First-principles data

At the r²SCAN level, Ti2WCo6Ni3 (R3m, #160) shows a V/N of 11 Å3/atom.

In the lab, Sb2S3 (amorphous) shows a refractive index of 3.148 (at 633 nm, ellipsometry). According to r²SCAN, antimony trisulfide (R-3c, #167) has an onset of the high-absorption region (α ≥ 10/μm) of 1.954 eV, a R at 589 nm of 37.12 %, a refractive index n (λ = 589 nm) of 4.028, an optical extinction coefficient at a wavelength of 589 nm of 0.586, a refractive index n (λ = 193 nm) of 1.224 and an optical extinction coefficient at a wavelength of 193 nm of 1.546.

According to WC, LaMn2SiN (Cmcm, #63) (remark: doubtful: it includes the strain energy of another functional's geometry) has a ΔHf of -0.9 eV/atom.

In experiments on MgMnO3 (R-3), the ordered moment is 2.527 μB (for Mn, 3 K, powder neutron diffraction). According to r²SCAN, MgMnO3 (Cmcm) (remark: not the ground state) has a maximum spin magnetic moment on a single atom of 2.605 μB.

At the rVV10 level, 1T-silicon ditelluride (P-3m1, #164) (+3% uniaxial strain along [11-20], other dimensions held) shows a calculated energy gap of 0.0 eV.

According to r²SCAN, Rh2Al3In3 (Pmc21) has a cell parameter a of 7.946 Å, a cell parameter along the b axis of 5.215 Å, a c-axis length of 7.075 Å, a crystal density of 7.149 g/cm³, a mean nearest-neighbor separation of 2.597 Å and a minimum first-shell distance around In of 2.712 Å.

According to optB88-vdW, BaCa3O12 (C2, #5) has a CBM effective mass of 2.48 m0.

Experiment gives unstrained CrSi2 (P6222) a smallest direct gap of 0.67 eV (optical absorption). At the HSE06 level, C40 chromium disilicide (-1.5% biaxial strain in the (0001) plane) shows a calculated smallest valence-to-conduction band gap at the same k-point of 1.719 eV, an elastic strain energy of 8.465 meV per atom and an average in-plane normal stress (+ tensile, − compressive) of -7.929 GPa.

According to r2SCANh, MgCd3S4 (R-3m, #166) has a calculated smallest valence-to-conduction band gap at the same k-point of 1.889 eV.

According to PBEsol, Pd6Au5In (P2/m) has a bulk elastic modulus of 180 GPa.

At the PET-OMAD-S (machine-learned potential) level, W2Si3Ge (Amm2, #38) shows a ΔHf of -0.1 eV/atom.

As measured, unstrained MgSiO3 (Pbca) has a volume of 10.41 Å³/atom (diffraction). According to HSE06, MgSiO3 post-perovskite (Cmcm) (-3% biaxial strain in the (001) plane) has a V/N of 8 Å3/atom.

According to HSE06, Nb3VAs4Te4 (C2, #5) (at 6 GPa) has a maximum spin magnetic moment on a single atom of 2.158 μB.

At the r²SCAN level, TaNb3As4Se4 (C2, #5) (at 2.5 GPa) shows a longest Nb–neighbour distance in the first coordination sphere of 2.980 Å and a (V − V0)/V0 of -2.014 %.

According to BLYP, Rh2Cu7 (P-31m, #162) (remark: doubtful: it includes the strain energy of another functional's geometry) has a ΔHf of 0.1 eV/atom.

According to PET-OMat-S (machine-learned potential), HfCu4Zn (F-43m) has a lowest optical phonon frequency at Γ (imaginary shown as negative) of 91.11 cm-1.

According to SevenNet-0 (machine-learned potential), La2CuO4 (Cmce) (+2.25% shear strain between [001] and [100]) has an elastic strain energy of 1.560 meV per atom and a tangential stress of 1.590 GPa.

According to HSE06+D3, hydrogen chloride (Pnma, #62) (at 1.5 GPa) has a longest Cl–neighbour distance in the first coordination sphere of 1.297 Å and a (V − V0)/V0 of -17.43 %.

According to r²SCAN, Cs2Cu2ZrTe4 (P1) (remark: doubtful) has a mh* (harmonic average over directions) of 0.621 m0.

At the HISS level, Sr2AsF (R-3m, #166) shows a calculated energy gap of 2.1 eV.

According to HSE06, Na2BaBe2F8 (R-3m, #166) has a ΔHf of -3.4 eV/atom.

According to PBEsol, ScInBr6 (Fm-3m, #225) has a ΔHf of -1.2 eV/atom.

As measured, Ca2GeS4 (orthorhombic, Pnma) has a density of 2.66 g/cm³ (calculated from X-ray cell). According to HSE06, Ca2GeS4 (P21/m, #11) has a crystal density of 2.881 g/cm³, a mean nearest-neighbor separation of 2.378 Å, a cell parameter a of 6.563 Å, a cell parameter along the b axis of 6.686 Å, a c-axis length of 7.739 Å and an interaxial angle β in the conventional cell of 107.4 deg.

According to HSE06, CuAl2S3I (Cm, #8) (+4.5% uniaxial strain along [100], other dimensions held) has a calculated smallest valence-to-conduction band gap at the same k-point of 2.727 eV, an elastic strain energy of 11.77 meV per atom and a stress along the uniaxial loading direction (positive for tension) of 3.577 GPa.